Calculated properties

Crystal, Symmetry, System, Theory, Result, lab value
ScHfCu, I4mm, -, LDA, N(E) within ~0.4 eV of EF 1.157 states/eV per atom, -
Ca3Pd2Sn3, P-1, -, vdW-DF3-opt2, N(E) within ~0.4 eV of EF 0.414 states/eV per atom, -
CsCl-type neptunium monoarsenide, "Pm-3m, #221", -, PBEsol, N(E) within ~0.4 eV of EF 2.421 states/eV per atom; DOS spin polarization near EF 89.98 %; maximum atom-resolved spin moment 3.494 μ_B, NpAs (Fm-3m): ordered moment = 2.5 μB (for Np)
tetragonal Nb₁₆MoRh₁₅, "I4/mmm, #139", -, HISS, N(E) within ~0.4 eV of EF 0.680 states/eV per atom, -
V2GaC, P63/mmc, "Fe substituting for V, 25% Fe", PBEsol, N(E) within ~0.4 eV of EF 0.616 states/eV per atom; DOS spin polarization near EF -17.60 %; total spin magnetic moment of the cell 1.723 μ_B; maximum atom-resolved spin moment 1.342 μ_B, -
La6SnO12, R-3, -, HSE03, N(E) within ~0.4 eV of EF 0.852 states/eV per atom, -
tetragonal SrCoGa₅, "P4/mmm, #123", -, HSE12s, N(E) within ~0.4 eV of EF 0.325 states/eV per atom, -
Ta2WSi2, P4/mbm, "neutral W vacancy, 30-atom cell", HSE12s, N(E) within ~0.4 eV of EF 0.429 states/eV per atom, -
A15 wolfram, -, "Ti_W center (14-fold site), doped with 12.5% titanium", HSE06, N(E) within ~0.4 eV of EF 0.541 states/eV per atom, -
monoclinic MnCoP₆, "C2/m, #12", -, LDA, N(E) within ~0.4 eV of EF 0.431 states/eV per atom; DOS spin polarization near EF -75.35 %; maximum atom-resolved spin moment 1.742 μ_B, -
rhombohedral MgRh₂BiO₆, "R3, #146", "F_O center (3-fold site), 1 out of 24", PBEsol, N(E) within ~0.4 eV of EF 0.304 states/eV per atom, -
TaCo2Al, Fm-3m, "As substituting for Co, 1 in 16", OFR2, N(E) within ~0.4 eV of EF 0.357 states/eV per atom; DOS spin polarization near EF 15.38 %; total spin magnetic moment of the cell 16 μ_B; maximum atom-resolved spin moment 1.168 μ_B, -